Crystal; Space group; System; Method; Result; expt.
cubic Bi3Sr4; #220; -; DFT (LDA); unit-cell parameter a 9.903 Å; a = 10.101 Å (single crystal, single-crystal X-ray diffraction)
cobalt monophosphide; -; slab model of the (100) surface, about 8 Å thick, with B for the outermost P; DFT-PBEsol; vacuum work function 5.2 eV; -
monoclinic NbSi6TaW; #3; In-for-Si substitution (next to 1 Nb, 9 Si, 1 Ta and 3 W), 1 in 24; DFT-r2SCAN; density of states within about 0.4 eV of the Fermi energy 0.286 states/eV per atom; -
monoclinic Ge3MoSi3W2; #5; -; PET-MAD-S 1.6+D3(BJ) (machine-learned potential); incompressibility 187 GPa; -